Computed values

Compound	Space group	Case	Theory	Remark	Result	experiment
HfZr2CN2	P-3m1	-	MACE-MPA-0 (machine-learned potential)	-	elastic tensor component C44 175.5 GPa	-
Nb2S5	I4/mmm	-	MACE-MPA-0 (machine-learned potential)	-	elastic tensor component C44 4.41 GPa	-
trigonal RuCoNi	P3m1, #156	-	MACE-MPA-0 (machine-learned potential)	-	elastic tensor component C44 113.4 GPa; Poisson's ratio νH in the Hill approximation 0.269; longitudinal sound speed in the polycrystalline material 6.300 km s⁻¹; transverse acoustic velocity vT in polycrystalline form 3.541 km s⁻¹; Debye temperature (elastic) 509.6 K	-
tetragonal MnPd5Ni6	P4/mmm, #123	-	MACE-MPA-0 (machine-learned potential)	-	elastic tensor component C44 112.3 GPa; Poisson's ratio νH in the Hill approximation 0.322; longitudinal sound speed in the polycrystalline material 5.068 km s⁻¹; transverse acoustic velocity vT in polycrystalline form 2.597 km s⁻¹; Debye temperature (elastic) 367.5 K	-
tetragonal HfGeO4	I41md, #109	-	SevenNet-l3i5 (machine-learned potential)	-	elastic tensor component C44 106.8 GPa; Poisson's ratio νH in the Hill approximation 0.292; longitudinal sound speed in the polycrystalline material 6.505 km s⁻¹; transverse acoustic velocity vT in polycrystalline form 3.524 km s⁻¹; Debye temperature (elastic) 521.9 K	-
tetragonal K4HF3	P4/mmm, #123	-	SevenNet-0 (machine-learned potential)	-	elastic tensor component C44 11.64 GPa	-
Li3LaPSb	P3m1	-	SevenNet-0 (machine-learned potential)	-	elastic tensor component C44 21.64 GPa; Poisson's ratio νH in the Hill approximation 0.303; longitudinal sound speed in the polycrystalline material 4.388 km s⁻¹; transverse acoustic velocity vT in polycrystalline form 2.331 km s⁻¹; Debye temperature (elastic) 282.7 K	-
B1 HfN	-	-	GGA-PBE	-	elastic tensor component C44 124.7 GPa; Poisson's ratio νH in the Hill approximation 0.251; longitudinal sound speed in the polycrystalline material 5.915 km s⁻¹; transverse acoustic velocity vT in polycrystalline form 3.413 km s⁻¹; Debye temperature (elastic) 498.9 K	C44 150 GPa (295 K, neutron scattering), Poisson's ratio 0.25 (cubic), Debye temperature 421 K (B1, calorimetric, computed per mole of metal atoms, not per mole of all atoms, low-temperature specific heat)
tetragonal GaBN2	P-4m2, #115	-	PET-OMAD-S (machine-learned potential)	-	elastic tensor component C44 194.9 GPa; Poisson's ratio νH in the Hill approximation 0.231; Vickers hardness predicted by an empirical model 25.50 GPa; longitudinal sound speed in the polycrystalline material 9.459 km s⁻¹; transverse acoustic velocity vT in polycrystalline form 5.597 km s⁻¹; Debye temperature (elastic) 909.5 K	-
trigonal Hg2Zn2S3Se	P3m1, #156	-	GGA-PBEsol	doubtful	elastic tensor component C44 16.50 GPa; Poisson's ratio νH in the Hill approximation 0.364; longitudinal sound speed in the polycrystalline material 3.717 km s⁻¹; transverse acoustic velocity vT in polycrystalline form 1.716 km s⁻¹; Debye temperature (elastic) 202.4 K	-
rhombohedral Nb3VC2N2	R3m, #160	-	PET-OMAD-S (machine-learned potential)	-	elastic tensor component C44 144.7 GPa; Poisson's ratio νH in the Hill approximation 0.307; longitudinal sound speed in the polycrystalline material 7.707 km s⁻¹; transverse acoustic velocity vT in polycrystalline form 4.068 km s⁻¹; Debye temperature (elastic) 622.7 K	-
tetragonal In2AsBi	P-4m2, #115	-	PET-MAD-S 1.6 (machine-learned potential)	-	elastic tensor component C44 15.37 GPa; Poisson's ratio νH in the Hill approximation 0.353; longitudinal sound speed in the polycrystalline material 3.104 km s⁻¹; transverse acoustic velocity vT in polycrystalline form 1.480 km s⁻¹; Debye temperature (elastic) 166.2 K	-
RuCoSn2	P6/mmm	-	MACE-MPA-0 (machine-learned potential)	-	elastic tensor component C44 58.02 GPa	-
trigonal Y2Sc3GaN6	P3m1, #156	-	SevenNet-l3i5 (machine-learned potential)	-	elastic tensor component C44 98.35 GPa; Poisson's ratio νH in the Hill approximation 0.269; longitudinal sound speed in the polycrystalline material 7.735 km s⁻¹; transverse acoustic velocity vT in polycrystalline form 4.349 km s⁻¹; Debye temperature (elastic) 623.7 K	-
rhombohedral Zr3Si3N8	R3, #146	-	PET-OMat-S (machine-learned potential)	-	elastic tensor component C44 80.82 GPa; Poisson's ratio νH in the Hill approximation 0.286; longitudinal sound speed in the polycrystalline material 7.276 km s⁻¹; transverse acoustic velocity vT in polycrystalline form 3.982 km s⁻¹; Debye temperature (elastic) 576.6 K	-
Li4WO4	I4/m	-	CHGNet 0.3.0 (machine-learned potential)	-	elastic tensor component C44 11.14 GPa; Poisson's ratio νH in the Hill approximation 0.321; longitudinal sound speed in the polycrystalline material 3.817 km s⁻¹; transverse acoustic velocity vT in polycrystalline form 1.959 km s⁻¹; Debye temperature (elastic) 293.6 K	-
tetragonal CaAl2TiO6	P4/mmm, #123	-	MACE-MPA-0 (machine-learned potential)	-	elastic tensor component C44 104.5 GPa; Poisson's ratio νH in the Hill approximation 0.245; longitudinal sound speed in the polycrystalline material 9.187 km s⁻¹; transverse acoustic velocity vT in polycrystalline form 5.335 km s⁻¹; Debye temperature (elastic) 823.9 K	-
trigonal Al3PAsSb	P3m1, #156	at the lattice parameters of Ga3PAsSb	MACE-MPA-0 (machine-learned potential)	-	elastic tensor component C44 28.15 GPa; Poisson's ratio νH in the Hill approximation 0.295; longitudinal sound speed in the polycrystalline material 5.532 km s⁻¹; transverse acoustic velocity vT in polycrystalline form 2.982 km s⁻¹; Debye temperature (elastic) 340.4 K	-
trigonal BeHg2S2Se	P3m1, #156	-	MACE-MPA-0 (machine-learned potential)	-	elastic tensor component C44 10.37 GPa; Poisson's ratio νH in the Hill approximation 0.377; longitudinal sound speed in the polycrystalline material 3.265 km s⁻¹; transverse acoustic velocity vT in polycrystalline form 1.452 km s⁻¹; Debye temperature (elastic) 170.8 K	-
1T-SnSSe	-	-	PET-MAD-S 1.6+D3(BJ) (machine-learned potential)	-	elastic tensor component C44 9.83 GPa	-
rhombohedral BiSbSe2Te	R3m, #160	-	LDA	-	elastic tensor component C44 34.60 GPa	-
trigonal Ga6As2PSb3	P31m, #157	-	SevenNet-l3i5 (machine-learned potential)	-	elastic tensor component C44 21.51 GPa	-
wurtzite GaSb	P63mc, #186	at the lattice parameters of AlSb	PET-OMat-S (machine-learned potential)	-	elastic tensor component C44 23.40 GPa; Poisson's ratio νH in the Hill approximation 0.233; longitudinal sound speed in the polycrystalline material 3.845 km s⁻¹; transverse acoustic velocity vT in polycrystalline form 2.268 km s⁻¹; Debye temperature (elastic) 240.2 K	unstrained GaSb (F-43m): longitudinal speed of sound 4.26 km/s (298 K), transverse speed of sound 2.52 km/s; unstrained GaSb (sphalerite, F-43m): Poisson's ratio 0.3; unstrained GaSb (zincblende, F-43m): Debye temperature 269 K (calorimetric, low-temperature limit)
tetragonal DyYN2	P4/mmm, #123	-	MACE-MPA-0 (machine-learned potential)	-	elastic tensor component C44 123.1 GPa; Poisson's ratio νH in the Hill approximation 0.200; longitudinal sound speed in the polycrystalline material 6.390 km s⁻¹; transverse acoustic velocity vT in polycrystalline form 3.912 km s⁻¹; Debye temperature (elastic) 523.7 K	-
cubic VRuSi	F-43m, #216	-	GGA-PBEsol	-	elastic tensor component C44 46.78 GPa; Poisson's ratio νH in the Hill approximation 0.409; longitudinal sound speed in the polycrystalline material 6.162 km s⁻¹; transverse acoustic velocity vT in polycrystalline form 2.418 km s⁻¹; Debye temperature (elastic) 330.1 K	-
rhombohedral TaAlW5Mo	R3m, #160	-	PET-OMat-S (machine-learned potential)	-	elastic tensor component C44 77.05 GPa; Poisson's ratio νH in the Hill approximation 0.337; longitudinal sound speed in the polycrystalline material 4.847 km s⁻¹; transverse acoustic velocity vT in polycrystalline form 2.405 km s⁻¹; Debye temperature (elastic) 317.6 K	-
Al3PAs2	P3m1	-	PET-MAD-S 1.6 (machine-learned potential)	-	elastic tensor component C44 36.78 GPa	-
trigonal YLuO3	P3m1, #156	-	MACE-MPA-0 (machine-learned potential)	-	elastic tensor component C44 83.51 GPa; Poisson's ratio νH in the Hill approximation 0.357; longitudinal sound speed in the polycrystalline material 5.315 km s⁻¹; transverse acoustic velocity vT in polycrystalline form 2.506 km s⁻¹; Debye temperature (elastic) 354.6 K	-
tetragonal ZrVTe8	P422, #89	-	PET-OMat-S (machine-learned potential)	-	elastic tensor component C44 14.31 GPa	-
Pb2TiHfO6	P4/mmm	-	SevenNet-l3i5 (machine-learned potential)	-	elastic tensor component C44 75.49 GPa	-
cubic Cu	Fm-3m, #225	-	RPBE	-	elastic tensor component C44 71.94 GPa; Poisson's ratio νH in the Hill approximation 0.332; longitudinal sound speed in the polycrystalline material 4.671 km s⁻¹; transverse acoustic velocity vT in polycrystalline form 2.341 km s⁻¹; Debye temperature (elastic) 337.4 K	C44 75.7 GPa (single crystal, 298 K), Poisson's ratio 0.33 (polycrystal, cast), longitudinal speed of sound 4.726 km/s (298 K), transverse speed of sound 2260 m/s, or 2.26 km/s (mean value), Debye temperature 343 K (calorimetric, low temperature)
6H-ZnS	P63mc, #186	P63mc starting geometry (form 1)	MACE-MPA-0 (machine-learned potential)	-	elastic tensor component C44 26.36 GPa	-